{"formula": "orthorhombic ZrCrSi4C6", "sg": "Pmm2", "case": "-1% uniaxial strain along [001]", "xc": "DFT (PBEsol)", "volume [Å³/atom]": 11}
{"formula": "α-PbO2-type GeO2", "sg": "Pbcn", "case": "-3% biaxial strain in the (010) plane, other dimensions held", "xc": "r2SCANh", "calculated E_g (direct) [eV]": 4.719, "measured": "unstrained GeO2 (rutile, P42/mnm): band gap = 4.68 eV"}
{"formula": "tetragonal SrMnHgGa2", "sg": "P4/mmm", "xc": "DFT (r2SCAN)", "optical reflectance for 589 nm light [%]": 48.15, "refractive index at 589 nm": 2.974, "589 nm extinction coefficient": 2.674, "refractive index at 193 nm": 0.925, "193 nm extinction coefficient": 1.815}
{"formula": "monoclinic MgHgTe2", "sg": "C2/c", "xc": "DFT (r2SCAN)", "harmonic mean of the directional hole effective masses [mₑ]": 0.624, "G_H [GPa]": 10.65, "Hill-averaged Young's modulus [GPa]": 26.75, "Poisson's ratio (Hill)": 0.256, "aggregate compressional wave velocity V_P [km s⁻¹]": 2.320}
{"formula": "orthorhombic TaMnNi5Rh", "sg": "Pmmm", "case": "+0.8% uniaxial strain along [010]", "xc": "vdW-DF-C09", "net magnetic moment μ [μ_B/atom]": 0.5}
{"formula": "tetragonal Ti4Pt5Pd", "sg": "P4/mmm", "xc": "MS1", "density of states within about 0.2 eV of the Fermi energy [states/eV per atom]": 1.049}
{"formula": "Mg2InSbO6", "sg": "R3", "xc": "optPBE-vdW", "K_0 [GPa]": 147}
{"formula": "rhombohedral HfNb2WC3", "sg": "R3m", "case": "at 1.5 GPa", "xc": "revTPSS", "density of states within about 0.2 eV of the Fermi energy [states/eV per atom]": 0.408}
{"formula": "trigonal Nb3TeCl7", "sg": "P3m1", "xc": "RS-DDH", "calculated E_g (direct) [eV]": 1.758}
{"formula": "orthorhombic MnFeZn4", "sg": "Immm", "case": "+1.12% shear strain between [100] and [001]", "xc": "DFT (PBEsol)", "density of states within about 0.2 eV of the Fermi energy [states/eV per atom]": 0.557, "spin polarisation near the Fermi level [%]": -43.03, "maximum spin magnetic moment on a single atom [μB]": 3.178, "E_strain [meV/atom]": 0.327, "shear stress τ [GPa]": 0.710}
{"formula": "GeCl3F3Si", "sg": "C2/m", "xc": "SevenNet-l3i5+D3(BJ) (machine-learned potential)", "volume [Å³/atom]": 24}
{"formula": "monoclinic K4ThS4", "sg": "C2/m", "xc": "DFT-LDA", "remark": "doubtful: it includes the strain energy of another functional's geometry", "ΔE_f [eV atom⁻¹]": -1.5}
{"formula": "Co2B", "sg": "I4/mcm", "xc": "hybrid DFT (HSE06)", "volume [Å³/atom]": 9, "measured": "volume = 8.85 Å³/atom (diffraction)"}
{"formula": "ZrTe5", "sg": "Cmcm", "xc": "r2SCAN+D3(BJ)", "calculated bandgap energy [eV]": 0.0, "measured": "band gap = 0.01 eV (single crystal, approximate, chemical vapour transport grown, resistivity peak at 145 K)"}
{"formula": "tetragonal perovskite SrSnO3", "case": "-1.5% biaxial strain in the (001) plane", "xc": "N12", "volume [Å³/atom]": 13, "measured": "unstrained SrSnO3 (Pnma): volume = 13.07 Å³/atom (diffraction)"}
{"formula": "rhombohedral Y4HfZr3O14", "sg": "R-3m", "case": "-1.5% biaxial strain in the (0001) plane", "xc": "PBE0@PBE", "calculated bandgap energy [eV]": 5.4}